{"compound": "AlBiSe", "space_group": "P21/m", "system": "-1.2% uniaxial strain along [010]", "method": "r2SCAN+D3(BJ)", "cell volume per atom [Å3/atom]": 29.7}
{"compound": "tetragonal Au2AgSb2Sn", "space_group": "P-4m2", "method": "DFT-PBEsol", "lowest ω_opt(Γ) (< 0 if imaginary) [cm⁻¹]": 27.88}
{"compound": "Sc4AsP2Bi", "space_group": "P2/m", "method": "DFT-r2SCAN", "ΔHf [eV atom⁻¹]": -1.42}
{"compound": "rhombohedral CdTlAs3O6", "space_group": "R3", "method": "r2SCAN+rVV10", "cell volume per atom [Å3/atom]": 19.1}
{"compound": "tetragonal Mo2RuNi", "space_group": "I4/mmm", "method": "DFT-PBEsol", "bulk elastic modulus [GPa]": 286}
{"compound": "trigonal BaSi2", "space_group": "P-3m1", "system": "P = 2 GPa", "measured": "BaSi2 (Pnma) at ambient pressure: longitudinal speed of sound = 4.1 km/s (measured sound velocity), Debye temperature = 260 K", "method": "DFT-r2SCAN", "elastic tensor component C33 [GPa]": 93.31, "elastic tensor component C44 [GPa]": 57.27, "polycrystalline Poisson's ratio ν (Hill average)": 0.217, "speed of sound (longitudinal, polycrystalline) [km/s]": 5.337, "vt (polycrystal) [km/s]": 3.210, "Debye temperature from elastic constants [K]": 363.3}
{"compound": "Mg2LiCuV2O8", "space_group": "Amm2", "method": "PET-MAD-S 1.6 (machine-learned potential)", "arithmetic mean of the Voigt and Reuss shear moduli [GPa]": 57.70, "Young's modulus E in the Hill approximation [GPa]": 147.9, "maximum zone-centre vibrational frequency of the computational cell [cm⁻¹]": 871.7, "E_mix (ref. MgCuVO4 and MgLiVO4, both Cmcm) [meV per atom]": -0.443, "polycrystalline Poisson's ratio ν (Hill average)": 0.281, "speed of sound (longitudinal, polycrystalline) [km/s]": 7.050}
{"compound": "Ba2CdTe2F2", "space_group": "P-4m2", "system": "on the lattice of Ba2ZnTe2F2", "method": "DFT-r2SCAN", "lowest ω_opt(Γ) (< 0 if imaginary) [cm⁻¹]": 52.10}